DFT results

1. Al3Ca2NiO8 (#4): r2SCAN largest single-site spin moment (m_max) 1.960 μB
2. CoPdNi2Si2Ge2 (Pm): PBEsol average Co-site bond length (10 nearest neighbors) 2.518 Å
3. NaCl-type SSr, under 6 GPa: GW (G₀W₀@PBE) calculated direct band gap 4.230 eV; vs expt.: SSr (NaCl type, Fm-3m) at ambient pressure: smallest direct gap = 4.83 eV (single crystal, 2 K, direct gap at X point)
4. ordered PbS0.5Se0.5 (#156): PBEsol lowest q = 0 optical phonon frequency ν_opt (minus sign if imaginary) 31.62 cm⁻¹
5. GeMgSSe (#160): PET-OMat-S (machine-learned potential) elastic stiffness constant C44 28.17 GPa
6. ordered Sn0.375Si0.125Ge0.5 (#215), -2.4% equibiaxial strain in (001): PBEsol average volume per atom 25.8 Å³/atom
7. Hf2NbO8Zr (#115), -1% equibiaxial strain in (110): PBEsol average volume per atom 10.6 Å³/atom
8. ordered Zr0.75Hf0.25O2 (#25), +3% [001] uniaxial strain, lateral dimensions fixed: r2SCAN energy difference ΔE with respect to the unstrained lattice 8.084 meV atom⁻¹, axial stress under uniaxial loading (tensile positive) 7.746 GPa
9. InGaAl2O6 (R3), +1.2% biaxial strain in the (0001) plane: SCAN calculated energy gap 3.41 eV
10. GaInN3Sc (#156): PBE (remark: doubtful) average electronic part of the relative permittivity 7.511, direction-averaged n(0) 2.741
11. Co (#225): r2SCAN+rVV10 elastic stiffness constant C12 186.4 GPa, elastic stiffness constant C44 178.5 GPa, largest single-site spin moment (m_max) 1.851 μB; vs expt.: C12 = 160 GPa (298 K), C44 = 92 GPa (298 K); Co (cubic close-packed (fcc), nanocrystalline, Fm-3m): ordered moment = 1.8 μB (film, 21.6 nm, for Co, 300 K, SQUID magnetometry)
12. O3SrTi (#38): r2SCAN calculated direct band gap 2.629 eV; vs expt.: O3SrTi (cubic perovskite): smallest direct gap = 3.75 eV (Γ-Γ)